DFT results

Experimentally, Zr2Au (I4/mmm) has a volume of 20.52 Å³/atom (diffraction). Within DFT-PBEsol, Zr2Au (space group I4/mmm) is found to have a volume of 20.5 Å^3/atom.
Within DFT-PBE, FeZnSb4 (space group P21/c) is found to have a volume of 30.9 Å^3/atom.